| crystal | symmetry | system | lab value | functional | remark | result |
|---|---|---|---|---|---|---|
| InTlAg2S4 | I-4, no. 82 | - | - | SCAN | doubtful: the gap is so narrow that the bands may be crossed or inverted | computed bandgap 0.1 eV |
| Pt5TiP | P4/mmm, no. 123 | S at the P position, 1 out of 4 | - | r2SCAN | - | electronic DOS in a window of about ±0.4 eV centered on the Fermi energy 0.605 states/eV per atom |
| WNb2TaC4 | R3m, no. 160 | (11-20) face, film thickness 4.7 Å | - | r2SCAN+SOC | - | vacuum work function 4.2 eV |
| Cr4V5 | I4/mmm, no. 139 | - | - | PBEsol | - | lowest zone-center optical phonon frequency (negative if imaginary) 171.9 1/cm |
| Al2SiO5 | Pnnm | H substituting for O (site 4 of 4), 1 in 20 | - | PBEsol | - | net magnetic moment of the simulation cell (spin only) 1 μB; maximum site-projected spin moment 0.154 μB |
| In3Cu2RhMg3 | P-62m, no. 189 | (10-10) face, film thickness 19.7 Å | - | HSE06 | - | computed bandgap 0.0 eV |
| Hf2GeAs3 | P-4m2, no. 115 | neutral Ge antisite on the As site (8-fold site), 24 atoms/cell | - | OFR2 | - | electronic DOS in a window of about ±0.4 eV centered on the Fermi energy 0.309 states/eV per atom |
| Al5Pd6 | Immm, no. 71 | (001) face, film thickness 6.4 Å | - | HISS | doubtful | electronic DOS in a window of about ±0.2 eV centered on the Fermi energy 0.317 states/eV per atom |
| Ti4TaRu3Cu2 | R3m | - | - | PET-OMAD-S (machine-learned potential) | - | elastic constant C44 32.29 GPa; ν_H 0.401; speed of sound (longitudinal, polycrystalline) 4.989 km/s; speed of sound (shear waves, polycrystal) 2.033 km/s; Debye temperature derived from elastic moduli 281.7 K |
| Sc2TaNbGe2 | - | (001) film, about 15 Å thick, with Hf for the outermost Sc | - | HISS | - | electronic DOS in a window of about ±0.2 eV centered on the Fermi energy 0.747 states/eV per atom |
| CrPO5 | Cc, no. 9 | neutral P-site vacancy, 28 atoms/cell | - | PBEsol | - | net magnetic moment of the simulation cell (spin only) 1 μB; maximum site-projected spin moment 0.217 μB |
| cobalt sulfarsenide | Pmn2_1, no. 31 | (010) face, film thickness 18.1 Å | - | r2SCAN | - | vacuum work function 4.6 eV |
| Nb2AlC | Cm, no. 8 | - | Nb2AlC (P63/mmc): Poisson's ratio 0.21 (polycrystal, ultrasonic speeds of sound), longitudinal speed of sound 7.12 km/s (by ultrasonic pulse echo, on a polycrystal), transverse speed of sound 4.306 km/s (polycrystal, ultrasonic speeds of sound), Debye temperature 577 K (polycrystal, from elastic constants, ultrasonic speeds of sound) | PBEsol | doubtful: it relaxed to a cell whose proportions differ from the given one's by over 8% | elastic constant C33 309.3 GPa; elastic constant C44 139.0 GPa; ν_H 0.233; speed of sound (longitudinal, polycrystalline) 7.271 km/s; speed of sound (shear waves, polycrystal) 4.290 km/s; Debye temperature derived from elastic moduli 582.8 K |
| SrPd4Si4 | I4/m | (100) surface, 8.3 Å film | - | mBEEF | - | vacuum work function 4.2 eV |
| VZnO3 | Cmcm, no. 63 | (010) face, film thickness 5.1 Å | - | PBEsol+U+SOC | - | ionisation energy 6.6 eV |
| PdLaP | P6_3/mmc, no. 194 | (11-20) face, film thickness 4.2 Å | - | r2SCAN | - | computed E_g (direct) 0.668 eV |
| NiCuO2 | C2/m, no. 12 | (100) face, film thickness 7.2 Å | - | TASK | - | net spin moment 0.7 μ_B/atom |
| Mg2Al2S2Se3 | P-3m1 | - | - | rVV10 | - | incompressibility 41 GPa |
| BaPt2Al2 | I4/mmm | (101) surface, 8.0 Å film | - | SevenNet-l3i5 (machine-learned potential) | - | surface formation energy 0.7 J m⁻² |
| ordered Rb0.2Na0.8I | C2/m, no. 12 | (110) face, film thickness 8.8 Å | - | r2SCAN+rVV10 | - | ionisation energy 6.0 eV |
| bcc niobium | - | - | - | PBEsol+DMFT | - | largest long-lived d-shell local moment in the paramagnetic state 0.169 μB; highest instantaneous on-site magnetic moment of the d electrons 1.746 μB; ratio of the quasiparticle effective mass to the band mass 1.125 |
| ScY4As5 | I4/m, no. 87 | - | - | BLYP | - | electronic DOS in a window of about ±0.2 eV centered on the Fermi energy 0.110 states/eV per atom |
| W2S2SeTe | Cm, no. 8 | - | - | r2SCAN+D3(BJ) | - | conduction-band effective mass 0.50 m0 |
| Bi2Sb2S3Se3 | Pmc2_1, no. 26 | two-dimensional crystal, 2-layer-thick film | - | r2SCAN+D3(BJ) | doubtful | hole effective mass (harmonic mean over directions) 0.526 m0 |